Calculated properties

1. Cu2CoSnSe4 (space group Fmm2): LDA average volume per atom 21.0 Å3/atom; vs lab value: Cu2CoSnSe4 (I-42m): volume 22.72 Å³/atom (diffraction)